DFT results

Calculations on NaCuS (sodium copper sulfide) in #129 with r²SCAN yield a volume of 16.5 Å³ per atom.
Calculations on CaZn2La in Fm-3m with HSE06 yield a theoretical E_g of 0.00 eV.
Calculations on Hg2Cd4STe5 in #156 ((0001) in-plane biaxial strain of +1%) with PET-OMAD-S (machine-learned potential) (remark: without LO-TO splitting) yield a top zone-centre optical mode of 262 cm^-1.
Calculations on Al4CdSb4S in #160 with r²SCAN yield a hole conductivity effective mass (directional harmonic mean) of 0.233 m_e.
When TlI (Pm-3m) is measured, the volume is 36.99 Å³/atom (diffraction). Calculations on rock-salt TlI with r²SCAN yield a volume of 43.8 Å³ per atom.
With LDA, we obtain for LaNi2Si2 (lanthanum nickel silicide) in #139 a theoretical E_g of 0.00 eV.
With B1WC, we obtain for LaPdAs (lanthanum palladium arsenide) in #216 a theoretical smallest direct gap of 1.540 eV.
With PBEsol, we obtain for intermetallic Y2RuAl in #123 a C13 of 67.42 GPa, a C33 of 100.3 GPa, a C44 of 49.26 GPa, an unscreened plasma energy averaged over polarisation directions of 4.535 eV, an in-plane Drude plasma frequency of 4.370 eV and a free-carrier plasma energy in the c direction of 4.849 eV.
Calculations on Ir3InAl2 in P4/mmm with SCAN+rVV10 yield a theoretical E_g of 0.00 eV.
With HSEsol+SOC, we obtain for chalcopyrite-type ZnGeP2 ((110) in-plane biaxial strain of +1%) a lowest Γ-point phonon frequency excluding acoustic modes (imaginary reported as negative) of 101.1 cm^-1.
With HSE06+D3(BJ), we obtain for InGaS2 (indium gallium sulfide) in #160 (lattice parameters set to InGaSe2 values) a lowest Γ-point phonon frequency excluding acoustic modes (imaginary reported as negative) of 16.34 cm^-1.
With PBEsol, we obtain for BP in P63/mmc a near-Fermi-level density of states (DOS, window half-width ≈ 0.2 eV) of 0.271 states/eV per atom, a Fermi velocity averaged over the Fermi surface of 10.60 10⁵ m/s and a relative energy vs. the sphalerite-type polymorph of 1116 meV/atom.
Calculations on SrBa2SeO6 in #225 with HSE06 yield a theoretical smallest direct gap of 4.768 eV.
With SevenNet-0 (machine-learned potential), we obtain for MgNiP (magnesium nickel phosphide) in #187 a C44 of 20.75 GPa, a polycrystalline Poisson's ratio ν (Hill average) of 0.390, a polycrystalline P-wave velocity of 6.282 km/s, a shear sound speed (polycrystalline) of 2.672 km/s and a Debye temperature from elastic constants of 365.8 K.
With EV93, we obtain for Ba2CdO3 (barium cadmium oxide) in #164 a theoretical smallest direct gap of 2.770 eV.
Calculations on Li2CaThTe4 (lithium calcium thorium telluride) in #10 with HSE06 yield a theoretical E_g of 1.56 eV.
Calculations on intermetallic Nb4Ni in #69 (at a pressure of 8 GPa) with optB86b-vdW yield a near-Fermi-level density of states (DOS, window half-width ≈ 0.2 eV) of 0.944 states/eV per atom.
Calculations on CaGaAlSe2S2 in P21 with r²SCAN yield a low-frequency dielectric constant of 9.4.
With r²SCAN, we obtain for L10 CuAu (-2.4% strain applied along the [001] axis) (remark: without LO-TO splitting) a top zone-centre optical mode of 193 cm^-1.
With optPBE-vdW, we obtain for intermetallic V2CuGa in #47 a ΔE_f of -0.07 eV per atom.
With r²SCAN, we obtain for intermetallic InGa5Bi6 in #156 a volume of 33.1 Å³ per atom.
With MACE-MPA-0 (machine-learned potential), we obtain for Si5Ge3 in #1 a ΔE_f of 0.15 eV per atom.
With SevenNet-0 (machine-learned potential), we obtain for CdPb3Ga4O10 (cadmium lead gallium oxide) in #1 a compression modulus of 30 GPa.
Calculations on Ta4SiC2As in P-6m2 with PBEsol yield an intrinsic resistivity at 300 K of 19.2 μΩ-cm.